| formula | space group | case | observed | functional | remark | result |
|---|---|---|---|---|---|---|
| Cd<sub>2</sub>Hg<sub>2</sub>SeTe<sub>3</sub> | #160 | - | - | Stillinger-Weber (force field) | - | volume 32.2 Å3/atom |
| Nb3Co2Cu | P-3m1 | -1% uniaxial strain along [11-20] | - | r²SCAN | - | unit-cell edge length a 4.295 Å; unit cell dimension c 5.355 Å; density ρ 8.996 g cm⁻³; mean nearest-neighbour distance 2.544 Å; d<sub>min</sub>(Cu–first shell) 2.677 Å; maximum first-shell bond length around copper 2.875 Å |
| Hf<sub>2</sub>Nb<sub>2</sub>PdIn | #6 | - | - | LDA | doubtful: it includes the strain energy of another functional's geometry | enthalpy of mixing ΔH<sub>mix</sub> from the Cmmm end members Nb<sub>4</sub>PdIn and Hf<sub>4</sub>PdIn 42.16 meV per atom |
| CrAu<sub>3</sub> | #221 | - | - | WC | doubtful: it includes the strain energy of another functional's geometry | ΔE<sub>f</sub> 0.05 eV/atom |
| RaCaSe2 | R-3m | - | - | PBEsol | - | volume 31.4 Å3/atom |
| CaAg2In | Fm-3m | at 6 GPa | - | rSCAN | - | volume 19.9 Å3/atom |
| CsCu<sub>2</sub>VS<sub>4</sub> | #40 | - | - | optB88-vdW | - | theoretical E<sub>gap</sub> 1.19 eV |
| ordered MgS<sub>0.25</sub>Se<sub>0.75</sub> | #221 | -0.5% strain applied along the [001] axis | - | DD-r²SCANH | - | theoretical lowest direct bandgap 3.408 eV |
| Hf8CuRuRh2 | I4/mmm | - | - | PET-MAD-S 1.6 (machine-learned potential) | - | G<sub>VRH</sub> 51.58 GPa; VRH Young's modulus 136.7 GPa; C11 201.1 GPa; C12 93.06 GPa; C13 106.2 GPa; C33 162.2 GPa |
| TiZrCrMo<sub>3</sub> | #160 | - | - | r²SCAN | - | volume 16.7 Å3/atom |
| TiNb2Mo | Fm-3m | - | - | HSE06 | - | theoretical E<sub>gap</sub> 0.00 eV |
| kesterite-type CZTS | - | - | volume 20.02 Å³/atom (293 K, diffraction) | BEEF-vdW | - | volume 20.9 Å3/atom |
| CoPt<sub>3</sub>Ni<sub>4</sub> | #123 | - | - | MACE-MPA-0 (machine-learned potential) | - | ΔE<sub>f</sub> -0.06 eV/atom |
| delafossite YCuO2 | R-3m | +4.5% shear strain between [11-20] and [1-100] | - | HSE06 | - | theoretical lowest direct bandgap 4.045 eV |
| LuMgNO | #123 | +1% biaxial strain parallel to (110) | - | r²SCAN | doubtful | ε(0) 50.8 |
| V<sub>4</sub>Ru<sub>6</sub>ZnIn | #139 | - | - | HSE06 | - | volume 13.8 Å3/atom |
| Na2AgTiF7 | Cm | - | - | PBEsol | - | G<sub>VRH</sub> 11.53 GPa; VRH Young's modulus 31.26 GPa; frequency of the highest optical mode at Γ in the computed cell 538.7 cm-1; Voigt-Reuss-Hill Poisson ratio ν<sub>VRH</sub> 0.355; isotropic aggregate V<sub>P</sub> 3.663 km/s; polycrystalline shear wave velocity 1.735 km/s |
| WPtCu | P4/nmm | - | - | HSE06 | - | ΔE<sub>f</sub> -0.19 eV/atom |
| InCdAs<sub>2</sub> | #10 | - | - | BEEF-vdW | - | density of states within about 0.2 eV of the Fermi energy 0.423 states/eV per atom; mean Fermi velocity ⟨v<sub>F</sub>⟩ 6.573 10⁵ m/s |
| ordered Cs<sub>0.4</sub>Li<sub>0.6</sub>H | #12 | - | - | mTASK | - | hole conductivity effective mass (directional harmonic mean) 1.343 m₀ |
| Sr<sub>2</sub>MnSnO<sub>6</sub> | #87 | ε<sub>biax</sub> = +2.4% in the (001) plane, all other strains zero | - | DD-r²SCANH | - | magnetic moment per atom 0.30 Bohr magnetons per atom |
| ordered Ta<sub>0.5</sub>Nb<sub>2.5</sub>Fe | #139 | - | - | LDA (VWN) | - | density of states within about 0.2 eV of the Fermi energy 0.813 states/eV per atom; spin polarization ratio near the Fermi energy 10.92 %; largest atomic spin magnetic moment 0.804 μ_B |
| B<sub>7</sub>P<sub>3</sub>As<sub>2</sub>Sb<sub>2</sub> | #160 | - | - | PET-OMat-S (machine-learned potential) | - | lowest optical phonon frequency at Γ (imaginary shown as negative) 66.24 cm-1; mean κ<sub>lat</sub> (T = 300 K) 128.2 W/m·K; κ<sub>L</sub> perpendicular to c at 300 K 168.2 W/m·K; lattice thermal conductivity parallel to c (300 K) 48.11 W/m·K; average lattice thermal conductivity of the isotopically pure crystal at 300 K 143.2 W/m·K |
| Zr<sub>2</sub>RuIn | #123 | - | - | r²SCAN | - | density ρ 8.300 g cm⁻³; mean nearest-neighbour distance 2.892 Å; unit-cell edge length a 3.173 Å; unit cell dimension c 7.914 Å; avg. NN distance at the In site (8 neighbors) 3.188 Å |
| MoRh<sub>2</sub>Zn | #139 | - | - | PBEsol | - | theoretical E<sub>gap</sub> 0.00 eV |
| SnPbGe<sub>2</sub> | #26 | +0.8% biaxial strain parallel to (001) | - | PET-OMAD-S (machine-learned potential) | - | volume 30.4 Å3/atom |
| Sr<sub>2</sub>Ca<sub>2</sub>Bi<sub>2</sub>S | #139 | -4.5% strain along the [001] axis, no transverse cell relaxation | - | PET-MAD-S 1.6 (machine-learned potential) | without LO-TO splitting | highest optical phonon frequency at Γ 380 cm-1 |
| HfTiN<sub>2</sub>S | #107 | - | - | MS0 | - | volume 18.3 Å3/atom |
| yttrium nickel borocarbide | #139 | +2.4% biaxial strain parallel to (100) | - | HSE06 | - | density of states within about 0.2 eV of the Fermi energy 0.424 states/eV per atom |
| gray arsenic | - | -2% strain applied along the [11-20] axis | unstrained As (gray arsenic (α), R-3m): density 5.73 g/cm³; unstrained As (trigonal, R-3m): a = 3.76, c = 10.548 Å | r²SCAN+D3(BJ) | - | unit-cell edge length a 3.755 Å; density ρ 5.743 g cm⁻³; mean nearest-neighbour distance 2.495 Å; d<sub>min</sub>(As–first shell) 2.495 Å; maximum first-shell bond length around arsenic 2.524 Å; average Poisson strain 1.140 % |
| Zn2Cd2STe3 | C2 | - | - | Stillinger-Weber (force field) | - | G<sub>VRH</sub> 24.68 GPa; VRH Young's modulus 64.73 GPa; frequency of the highest optical mode at Γ in the computed cell 411.2 cm-1; enthalpy of mixing ΔH<sub>mix</sub> from the I-42m end members Zn<sub>4</sub>STe<sub>3</sub> and Cd<sub>4</sub>STe<sub>3</sub> 7.809 meV per atom; Voigt-Reuss-Hill Poisson ratio ν<sub>VRH</sub> 0.311; isotropic aggregate V<sub>P</sub> 4.015 km/s |
| WTi<sub>3</sub>CN | #38 | - | - | SOGGA | - | ΔE<sub>f</sub> -0.89 eV/atom |